| crystal | symmetry | expt. | functional | remark | theoretical electronic band gap [eV] |
|---|---|---|---|---|---|
| Tl2HgCl2F2 | I4/mmm | - | DFT-HSE06 | - | 2.98 |
| Cu₂NiSn | #123 | - | DFT-HSE06 | - | 0.00 |
| Zn₂Ni₃O₈ | #186 | - | DFT-HSE06 | - | 1.84 |
| β-B2O3 | Cmc21 | B2O3 (amorphous): optical gap = 7.2 eV (UV absorption edge) | GW (G₀W₀@r2SCAN) | - | 12.09 |
| BiRh₃O₆ | #65 | - | DFT-HSE06 | - | 0.00 |
| Cd₅ZnBr₁₂ | #12 | - | DFT-HSE06 | - | 4.10 |
| CuI | P4/nmm | CuI (sphalerite, F-43m): band gap = 2.95 eV (298 K, direct) | r2SCAN+rVV10 | - | 2.01 |
| tetragonal YOF | #129 | YOF (R-3m): band gap = 7.2 eV (powder) | GW (G₀W₀@r2SCAN) | - | 7.35 |
| NaLa₂USe₆ | #146 | - | DFT-HSE06 | - | 2.34 |
| CoRu₄Ir | #38 | - | DFT-r2SCAN | - | 0.00 |
| FrNiI₃ | #194 | - | DFT-HSE06 | - | 2.63 |
| C4H6CuO6 | P21/c | - | DFT-HSE06 | - | 4.38 |
| YSc2GaO | P4/mmm | - | DFT-r2SCAN | - | 0.00 |
| Li2Ca2US6 | C2/m | - | DFT-HSE06 | - | 2.37 |
| Rb₃Pm₂DyTe₆ | #12 | - | DFT-HSE06 | 4f levels left out | 1.91 |
| Cu₅O₄(PO₄)₂ | #2 | - | DFT-HSE06 | - | 1.71 |
| YCu₂Te₃ | #12 | - | DFT-HSE06 | - | 0.00 |
| SrY₄Se₅ | #12 | - | DFT-HSE06 | - | 0.00 |
| Y6GeTe2Se3 | C2/m | - | DFT-HSE06 | - | 0.00 |
| CsKCuBr₄ | #11 | - | r2SCAN+U+rVV10 | - | 0.59 |
| C₁₀H₁₃ClN₆O₃ | #2 | - | DFT-HSE06 | - | 4.18 |
| Ba2WF8 | C2/m | - | DFT-HSE06 | - | 2.04 |
| GeP | #164 | GeP (C2/m): band gap = 0.9 eV | DFT-HSE06 | - | 0.00 |
| Cs₂PbCd₂S₄ | #12 | - | DFT-HSE06 | - | 2.59 |
| tetragonal Heusler Rh₂FeSn | - | - | DFT-r2SCAN | - | 0.00 |
| Tm₃GaO₆ | #36 | - | DFT-HSE06 | 4f levels left out | 5.34 |
| CsTmZnSe3 | Cmcm | - | GW (G₀W₀@r2SCAN) | 4f levels left out | 3.87 |
| CsBa(BH₄)₃ | #18 | - | DFT-HSE06 | - | 7.29 |
| KBaI₃ | #63 | - | DFT-HSE06 | - | 4.47 |
| C15H11F2NO | P-1 | - | r2SCAN+rVV10 | - | 2.48 |
| Rb₂VO₃ | #63 | - | DFT-HSE06 | - | 3.47 |
| CeRuGeH₂ | #63 | - | DFT-HSE06 | - | 0.00 |